First-principles data

According to DFT-PBEsol, Mn3Fe3Pb2 in P-6m2 has a total magnetic moment per atom of 1.42 μ_B/atom.

In experiments on unstrained GaMnCo2 (L21 full Heusler (Cu2MnAl type), Fm-3m), the saturation moment per atom is 1.012 μB (magnetometry). At the PW91 level, Heusler GaMnCo$_2$ (+1.5% uniaxial strain along [110]) shows a total magnetic moment per atom of 1.03 μ_B/atom.

Experimentally, unstrained MnAu2 (tetragonal, I4/mmm) has a saturation moment per atom of 1.16 μB (in a saturating field, field-induced ferromagnetic state, extrapolated to infinite field and 0 K, magnetization). At the vdW-DF-cx level, intermetallic MnAu$_2$ in I4/mmm, #139 (+1.6% biaxial strain in the (001) plane) shows a total magnetic moment per atom of 1.34 μ_B/atom.

According to PBE+U, rubidium iron thallium fluoride (RbFeTlF$_6$) in Imma, #74 has a total magnetic moment per atom of 0.00 μ_B/atom.

According to DFT-HSE06, CdCl2-type CoCl2 in R-3m (+1.6% uniaxial strain along [11-20], other dimensions held) has a total magnetic moment per atom of 1.00 μ_B/atom.

At the rSCAN level, vanadium tantalum niobium oxide (VTa$_2$NbO$_8$) in Cmmm, #65 (-3% biaxial strain in the (010) plane, other dimensions held) shows a total magnetic moment per atom of 0.27 μ_B/atom.

At the BLYP+U level, lithium cobalt manganese oxide (Li$_2$CoMn$_3$O$_8$) in R3m, #160 (-0.5% biaxial strain in the (0001) plane) shows a total magnetic moment per atom of 0.43 μ_B/atom.

At the DFT-PBE level, chromium rhenium cobalt phosphide (CrReCo$_2$P$_2$) in Pmn2$_1$, #31 shows a total magnetic moment per atom of 0.49 μ_B/atom.

At the DFT-PBE level, lithium cobalt nickel oxide (Li$_2$CoNiO$_4$) in I$\bar{4}$m2, #119 shows a total magnetic moment per atom of 0.10 μ_B/atom.

At the r2SCAN+rVV10 level, Fe2Co2PdNi3 in Pmm2 (+3% biaxial strain in the (001) plane) shows a total magnetic moment per atom of 1.52 μ_B/atom.

At the DFT-PBEsol level, EuGeN$_2$ in P3m1, #156 (on the lattice of EuSiN2) shows a total magnetic moment per atom of 1.72 μ_B/atom.

According to DFT-PBEsol, yttrium titanium oxide (Y$_3$TiO$_6$) in P$\bar{6}$2m, #189 (+1.5% biaxial strain in the (0001) plane) has a total magnetic moment per atom of 0.08 μ_B/atom.

At the DFT-PBE level, barium iron vanadium oxide (Ba$_2$FeVO$_6$) in P4/mmm, #123 shows a total magnetic moment per atom of 0.39 μ_B/atom.

At the DFT-PBE level, rhombohedral Ag1 Li1 Ni3 O8 Sb1 in R3m shows a total magnetic moment per atom of 0.21 μ_B/atom.

At the DFT-PBEsol level, CoPt2Ni in Cm (-1.5% uniaxial strain along [100]) shows a total magnetic moment per atom of 0.80 μ_B/atom.

At the DFT-PBEsol level, tetragonal Hf2MoO8Ti in P-4m2 shows a total magnetic moment per atom of 0.16 μ_B/atom.